## S2Ti (P4_2/mnm, #136)
GFN1-xTB (tight binding) results
remark: doubtful: it relaxed to a cell whose proportions differ from the given one's by over 8%
lowest optical phonon frequency at Γ (imaginary shown as negative): 34.23 cm⁻¹

## rock-salt NTi (Fm-3m, #225), -1% biaxial strain in the (111) plane
r²SCAN results
lowest optical phonon frequency at Γ (imaginary shown as negative): 532.9 cm⁻¹

## K6OTe2 (P-3m1, #164)
PET-OMat-S (machine-learned potential) results
lowest optical phonon frequency at Γ (imaginary shown as negative): 34.40 cm⁻¹
isotropic average of the lattice thermal conductivity tensor at 300 K: 0.667 W/mK
lattice thermal conductivity perpendicular to the c axis at 300 K: 0.654 W/mK
c-axis κ_lat at 300 K: 0.693 W/mK
mean κ_lat of the monoisotopic crystal at T = 300 K: 0.668 W/mK

## Al2Bi2GaP (Imm2, #44)
GGA-PBEsol results
lowest optical phonon frequency at Γ (imaginary shown as negative): 37.76 cm⁻¹

## hexagonal ILiO3
PET-OMAD-S+D3(BJ) (machine-learned potential) results
lowest optical phonon frequency at Γ (imaginary shown as negative): 144.4 cm⁻¹
isotropic average of the lattice thermal conductivity tensor at 300 K: 3.542 W/mK
lattice thermal conductivity perpendicular to the c axis at 300 K: 3.167 W/mK
c-axis κ_lat at 300 K: 4.293 W/mK
mean κ_lat of the monoisotopic crystal at T = 300 K: 3.548 W/mK
measured: thermal conductivity = 0.65 W/(m K) (along c, 300 K), thermal conductivity = 1.27 W/(m K) (α, single crystal, in the basal plane), thermal conductivity = 0.65 W/(m K) (along c, 298 K)

## Ni2O7PbSn2 (I4/mmm, #139)
HSE results
remark: not the ground state
lowest optical phonon frequency at Γ (imaginary shown as negative): -73.87 cm⁻¹

## SrAlGa4 (P6/mmm)
PET-OMAD-S (machine-learned potential) results
lowest optical phonon frequency at Γ (imaginary shown as negative): 62.72 cm⁻¹

## Al3As2BP2 (Pmm2, #25)
r²SCAN results
lowest optical phonon frequency at Γ (imaginary shown as negative): 84.83 cm⁻¹
isotropic average of the lattice thermal conductivity tensor at 300 K: 30.05 W/mK
mean κ_lat of the monoisotopic crystal at T = 300 K: 30.16 W/mK

## CaCu2 (Imma, #74)
r²SCAN results
lowest optical phonon frequency at Γ (imaginary shown as negative): 102.9 cm⁻¹

## AsBiSb2Y4 (Cmmm, #65), -3.6% biaxial strain in the (001) plane
HSE results
lowest optical phonon frequency at Γ (imaginary shown as negative): 63.94 cm⁻¹

## AgCd2InSe4 (I-42m, #121)
PET-OMAD-S (machine-learned potential) results
lowest optical phonon frequency at Γ (imaginary shown as negative): 37.45 cm⁻¹
isotropic average of the lattice thermal conductivity tensor at 300 K: 3.127 W/mK
lattice thermal conductivity perpendicular to the c axis at 300 K: 3.113 W/mK
c-axis κ_lat at 300 K: 3.154 W/mK
mean κ_lat of the monoisotopic crystal at T = 300 K: 3.151 W/mK

## ordered BaTe0.6S0.2Se0.2 (Cm, #8)
PET-OMAD-S (machine-learned potential) results
lowest optical phonon frequency at Γ (imaginary shown as negative): 44.40 cm⁻¹

## F6PdRu (R-3, #148), -1% biaxial strain in the (0001) plane
r²SCAN results
lowest optical phonon frequency at Γ (imaginary shown as negative): -849.8 cm⁻¹

## half-Heusler GaPtTa
r²SCAN results
lowest optical phonon frequency at Γ (imaginary shown as negative): 173.0 cm⁻¹
isotropic average of the lattice thermal conductivity tensor at 300 K: 30.11 W/mK
mean κ_lat of the monoisotopic crystal at T = 300 K: 30.65 W/mK

## Be3N2 (P63/mmc)
GGA-PBEsol results
lowest optical phonon frequency at Γ (imaginary shown as negative): 240.6 cm⁻¹

## ordered Hg0.2Zn0.8Se0.4Te0.6 (R3m, #160)
r²SCAN results
lowest optical phonon frequency at Γ (imaginary shown as negative): 18.44 cm⁻¹

## AlGaSSe2 (R3m, #160)
HSE06+D3 results
lowest optical phonon frequency at Γ (imaginary shown as negative): 43.00 cm⁻¹

## B19 MoRh, +2.4% uniaxial strain along [010], other dimensions held
HISS results
lowest optical phonon frequency at Γ (imaginary shown as negative): -129.6 cm⁻¹

## B2Mn2Pt (Cmmm, #65)
MACE-MPA-0 (machine-learned potential) results
remark: doubtful: it relaxed to a cell whose proportions differ from the given one's by over 8%
lowest optical phonon frequency at Γ (imaginary shown as negative): 133.6 cm⁻¹

## Hg7Se3Te4 (R3m, #160)
GGA-PBEsol results
lowest optical phonon frequency at Γ (imaginary shown as negative): 13.03 cm⁻¹

## ordered Cd0.75Zn0.25Se (P-4m2, #115)
GGA-PBEsol results
lowest optical phonon frequency at Γ (imaginary shown as negative): 38.38 cm⁻¹

## FeB-type HfSi (Pnma, #62), +3.38% shear strain between [010] and [100]
r²SCAN results
lowest optical phonon frequency at Γ (imaginary shown as negative): 107.4 cm⁻¹

## L12 Rh3Sc
rVV10 results
lowest optical phonon frequency at Γ (imaginary shown as negative): 147.3 cm⁻¹

## GaHf2Sb3 (P-4m2, #115), at 3 GPa
HSE results
lowest optical phonon frequency at Γ (imaginary shown as negative): 82.56 cm⁻¹

## AlB2N3 (Imm2, #44), at 2 GPa
GGA-PBEsol results
lowest optical phonon frequency at Γ (imaginary shown as negative): 349.2 cm⁻¹
isotropic average of the lattice thermal conductivity tensor at 300 K: 162.7 W/mK
mean κ_lat of the monoisotopic crystal at T = 300 K: 172.7 W/mK

## PdSb2 (Pnnm, #58)
WC results
lowest optical phonon frequency at Γ (imaginary shown as negative): 70.52 cm⁻¹

## ordered Cd0.75Hg0.25Te (R3m, #160), +2.25% uniaxial strain along [1-100]
PET-OMat-S (machine-learned potential) results
lowest optical phonon frequency at Γ (imaginary shown as negative): 20.18 cm⁻¹

## Ni4PdSc (F-43m, #216), +3% uniaxial strain along [110]
r²SCAN results
lowest optical phonon frequency at Γ (imaginary shown as negative): 114.0 cm⁻¹

## Na2SnF6 (P-31m)
PET-MAD-S 1.6 (machine-learned potential) results
lowest optical phonon frequency at Γ (imaginary shown as negative): 57.89 cm⁻¹

## Co3Fe2Mn (P4/mmm, #123)
GGA-PBEsol results
lowest optical phonon frequency at Γ (imaginary shown as negative): 154.9 cm⁻¹

## stannite Cu2ZnGeSe4 (I-42m)
GGA-PBEsol results
lowest optical phonon frequency at Γ (imaginary shown as negative): 59.31 cm⁻¹

## Ag3TeF (R3)
PBEsol+D3 results
remark: doubtful: it relaxed to a cell whose proportions differ from the given one's by over 8%
lowest optical phonon frequency at Γ (imaginary shown as negative): 71.29 cm⁻¹